DFT results

Q: What does GGA-PBE give for cubic ordered Ge0.5Si0.5O2 (F-43m, no. 216) (remark: doubtful)?
A: The a-axis lattice constant is 7.779 angstrom.

Q: What does rev-vdW-DF2 give for orthorhombic copper dichloride (CuCl2) (Pnnm, no. 58) (-1% (010) biaxial strain)?
A: The a-axis lattice constant is 3.785 angstrom, the lattice constant b is 10.90 angstrom, the cell length c is 3.250 angstrom, the calculated density is 3.328 g/cc, the avg. NN distance rNN is 2.262 angstrom and the minimum first-shell coordination distance d_min of Cu is 2.262 angstrom.
As measured, unstrained CuCl2 (C2/m) has a density of 3386 kg/m³ (298 K).

Task: estimate the LDA result for trigonal TaNbVN3 (P3m1, no. 156) (ε_[0001] = +3%, uniaxial).
Answer: a-axis lattice constant 2.836 angstrom, cell length c 8.529 angstrom, calculated density 10.26 g/cc, avg. NN distance rNN 2.151 angstrom, minimum first-shell coordination distance d_min of V 2.098 angstrom and maximum first-shell V–neighbour separation r_max 2.105 angstrom

Task: estimate the r²SCAN+D3(BJ) result for WMoTe4 (Cm) (at 3 GPa).
Answer: a-axis lattice constant 13.74 angstrom, lattice constant b 3.500 angstrom, cell length c 6.063 angstrom, calculated density 9.096 g/cc and avg. NN distance rNN 2.703 angstrom

Task: estimate the GGA-PBEsol result for GaAlAs2 (P3m1).
Answer: a-axis lattice constant 4.011 angstrom, cell length c 19.80 angstrom, calculated density 4.452 g/cc, avg. NN distance rNN 2.460 angstrom, minimum first-shell coordination distance d_min of As 2.455 angstrom and maximum first-shell As–neighbour separation r_max 2.473 angstrom

Task: estimate the r²SCAN result for orthorhombic Mg3SeTe2 (Imm2, no. 44) (+0.75% (010) biaxial strain).
Answer: a-axis lattice constant 4.479 angstrom, lattice constant b 13.27 angstrom, cell length c 6.314 angstrom, calculated density 3.603 g/cc, avg. NN distance rNN 2.661 angstrom and minimum first-shell coordination distance d_min of Te 2.789 angstrom

Q: What does r²SCAN give for a 2D slab of TiSnSSe3 (+1% uniaxial strain along the shortest lattice vector)?
A: The a-axis lattice constant is 3.684 angstrom, the lattice constant b is 6.454 angstrom, the avg. NN distance rNN is 2.543 angstrom, the thickness between the outermost atoms is 3.096 angstrom, the minimum first-shell coordination distance d_min of S is 2.404 angstrom and the maximum first-shell S–neighbour separation r_max is 2.601 angstrom.

Task: estimate the GGA-PBE result for benitoite-type barium zirconium trisilicate.
Answer: a-axis lattice constant 6.847 angstrom, cell length c 10.14 angstrom, calculated density 3.684 g/cc, avg. NN distance rNN 1.751 angstrom, minimum first-shell coordination distance d_min of O 1.626 angstrom and maximum first-shell O–neighbour separation r_max 1.659 angstrom
Experimentally, it has a = 6.755, c = 9.98 Å (bazirite, synthetic) and a density of 3.85 g/cm³ (bazirite, synthetic).

Task: estimate the GGA-PBEsol result for tetragonal ordered Hf0.5Zr0.5N (P4/mmm, no. 123).
Answer: a-axis lattice constant 3.198 angstrom, cell length c 4.527 angstrom, calculated density 10.68 g/cc and avg. NN distance rNN 2.261 angstrom

Task: estimate the r²SCAN result for tetragonal ordered Cd0.2Mg0.8O (I-4m2, no. 119) (+1.6% (001) biaxial strain).
Answer: a-axis lattice constant 3.339 angstrom, cell length c 22.83 angstrom, calculated density 3.779 g/cc, avg. NN distance rNN 2.002 angstrom, minimum first-shell coordination distance d_min of Mg 1.975 angstrom and maximum first-shell Mg–neighbour separation r_max 1.987 angstrom

Q: What does PBE+U give for orthorhombic EuDy2O4 (Pnma, no. 62)?
A: The a-axis lattice constant is 10.14 angstrom, the lattice constant b is 3.430 angstrom and the cell length c is 11.99 angstrom.
When EuDy2O4 (Pnma) is measured, a = 10.067 Å (powder X-ray diffraction, on the paper's own axes).

Q: What does GGA-PBEsol give for monoclinic Pb3ZrTi2O9 (Pm, no. 6) (ε_[001] = +1.6%, uniaxial)?
A: The a-axis lattice constant is 5.759 angstrom, the lattice constant b is 3.948 angstrom, the cell length c is 9.080 angstrom, the calculated density is 7.934 g/cc, the avg. NN distance rNN is 2.017 angstrom and the minimum first-shell coordination distance d_min of Ti is 1.749 angstrom.

Task: estimate the LDA result for orthorhombic AuAg2In3 (Amm2, no. 38).
Answer: a-axis lattice constant 4.406 angstrom, lattice constant b 3.277 angstrom, cell length c 16.08 angstrom, calculated density 10.83 g/cc, avg. NN distance rNN 2.849 angstrom and minimum first-shell coordination distance d_min of Au 2.839 angstrom

Task: estimate the PBE+D3(BJ) result for tetragonal SnMgO2 (P4mm, no. 99) (P = 4 GPa).
Answer: a-axis lattice constant 3.830 angstrom, cell length c 4.110 angstrom, calculated density 4.819 g/cc, avg. NN distance rNN 2.045 angstrom, minimum first-shell coordination distance d_min of Sn 2.198 angstrom and maximum first-shell Sn–neighbour separation r_max 2.198 angstrom

Task: estimate the GGA-PBE result for breathing pyrochlore CuGaCr4S8.
Answer: a-axis lattice constant 9.976 angstrom, calculated density 3.999 g/cc, avg. NN distance rNN 2.334 angstrom, minimum first-shell coordination distance d_min of Cr 2.371 angstrom and maximum first-shell Cr–neighbour separation r_max 2.441 angstrom
In experiments on it, a = 9.92 Å (A-site-ordered spinel (breathing pyrochlore), 300 K, synchrotron powder XRD).

Task: estimate the GGA-PBE result for monoclinic ordered Si0.5Ge0.5 (Cm, no. 8) (+1% (001) biaxial strain).
Answer: a-axis lattice constant 17.46 angstrom, lattice constant b 4.011 angstrom, cell length c 7.907 angstrom, calculated density 3.725 g/cc, avg. NN distance rNN 2.418 angstrom and minimum first-shell coordination distance d_min of Si 2.385 angstrom

Q: What does PBE+U give for monoclinic AgVSi2O6 (C2/c, no. 15)?
A: The a-axis lattice constant is 9.871 angstrom, the lattice constant b is 9.055 angstrom, the cell length c is 5.418 angstrom and the conventional unit-cell parameter β is 106.8 deg.

Q: What does GGA-PBE give for monoclinic TiGeSi (C2/c, no. 15) (ε_[001] = +1%, uniaxial)?
A: The a-axis lattice constant is 4.935 angstrom, the lattice constant b is 8.467 angstrom, the cell length c is 5.046 angstrom, the calculated density is 5.395 g/cc, the avg. NN distance rNN is 2.607 angstrom and the minimum first-shell coordination distance d_min of Ti is 2.612 angstrom.

Task: estimate the PBE+U result for orthorhombic RbFeHfF7 (Cmcm, no. 63).
Answer: a-axis lattice constant 6.616 angstrom, lattice constant b 11.15 angstrom and cell length c 8.307 angstrom

Q: What does GGA-PBEsol give for rhombohedral InAlO3 (R3, no. 146) (-0.5% (0001) biaxial strain)?
A: The a-axis lattice constant is 5.067 angstrom, the cell length c is 15.03 angstrom, the calculated density is 5.659 g/cc, the avg. NN distance rNN is 1.945 angstrom, the minimum first-shell coordination distance d_min of Al is 1.877 angstrom and the maximum first-shell Al–neighbour separation r_max is 1.998 angstrom.

Task: estimate the GGA-PBEsol result for monoclinic Sn2Mo2N5F5 (Pm, no. 6).
Answer: a-axis lattice constant 6.805 angstrom, lattice constant b 3.938 angstrom, cell length c 8.127 angstrom, calculated density 4.774 g/cc, avg. NN distance rNN 1.930 angstrom and conventional unit-cell parameter β 108.3 deg

Task: estimate the GGA-PBEsol result for trigonal MgCd2ZnS4 (P3m1, no. 156).
Answer: a-axis lattice constant 4.005 angstrom, cell length c 26.26 angstrom, calculated density 4.030 g/cc, avg. NN distance rNN 2.428 angstrom, minimum first-shell coordination distance d_min of Cd 2.494 angstrom and maximum first-shell Cd–neighbour separation r_max 2.525 angstrom

Q: What does GGA-PBE give for orthorhombic neodymium oxide chloride (NdOCl) (Cmme, no. 67)?
A: The a-axis lattice constant is 5.661 angstrom, the lattice constant b is 5.696 angstrom, the cell length c is 6.931 angstrom, the calculated density is 5.816 g/cc and the avg. NN distance rNN is 2.604 angstrom.

Task: estimate the GGA-PBE result for rhombohedral Mn3RuGe4 (R3, no. 146) (P = 4 GPa).
Answer: a-axis lattice constant 6.746 angstrom, cell length c 8.256 angstrom, calculated density 8.518 g/cc and avg. NN distance rNN 2.434 angstrom

Q: What does GGA-PBE give for monoclinic Ti2MoIrSi4 (Pm, no. 6) (-4.5% (001) biaxial strain)?
A: The a-axis lattice constant is 4.623 angstrom, the lattice constant b is 3.681 angstrom, the cell length c is 6.628 angstrom, the calculated density is 7.307 g/cc, the avg. NN distance rNN is 2.409 angstrom and the minimum first-shell coordination distance d_min of Mo is 2.407 angstrom.

Q: What does GGA-PBE give for tetragonal TaW6 (I4/mmm, no. 139)?
A: The a-axis lattice constant is 3.198 angstrom, the cell length c is 22.46 angstrom, the calculated density is 18.56 g/cc, the avg. NN distance rNN is 2.758 angstrom, the minimum first-shell coordination distance d_min of W is 2.749 angstrom and the maximum first-shell W–neighbour separation r_max is 2.804 angstrom.

Q: What does GGA-PBE give for tetragonal Pb4As (I4/mmm, no. 139)?
A: The a-axis lattice constant is 3.705 angstrom, the cell length c is 21.72 angstrom, the calculated density is 10.06 g/cc and the avg. NN distance rNN is 3.255 angstrom.

Q: What does GGA-PBEsol give for V2CSi (R-3m) (+1.5% biaxial strain in the (0001) plane)?
A: The a-axis lattice constant is 2.914 angstrom, the cell length c is 18.80 angstrom, the calculated density is 5.114 g/cc, the avg. NN distance rNN is 2.166 angstrom, the minimum first-shell coordination distance d_min of Si is 2.646 angstrom and the maximum first-shell Si–neighbour separation r_max is 2.914 angstrom.

Task: estimate the GGA-PBE result for monoclinic ZrSi5N8 (Pm, no. 6).
Answer: a-axis lattice constant 7.830 angstrom, lattice constant b 3.004 angstrom, cell length c 7.881 angstrom, calculated density 3.491 g/cc, avg. NN distance rNN 1.761 angstrom and conventional unit-cell parameter β 118.1 deg

Q: What does GGA-PBEsol give for tetragonal HfZr2O6 (I4/mmm, no. 139)?
A: The a-axis lattice constant is 3.572 angstrom, the cell length c is 15.15 angstrom, the calculated density is 7.849 g/cc, the avg. NN distance rNN is 2.184 angstrom, the minimum first-shell coordination distance d_min of Zr is 2.190 angstrom and the maximum first-shell Zr–neighbour separation r_max is 2.192 angstrom.

Task: estimate the GGA-PBE result for monoclinic RuIrCo2 (C2/m, no. 12) (ε_[010] = +1.6%, uniaxial).
Answer: a-axis lattice constant 8.498 angstrom, lattice constant b 2.680 angstrom, cell length c 4.551 angstrom, calculated density 13.41 g/cc, avg. NN distance rNN 2.585 angstrom and minimum first-shell coordination distance d_min of Co 2.580 angstrom

Q: What does PBE+U give for rhombohedral CaNi2As2O8 (R-3, no. 148)?
A: The a-axis lattice constant is 4.986 angstrom and the cell length c is 21.72 angstrom.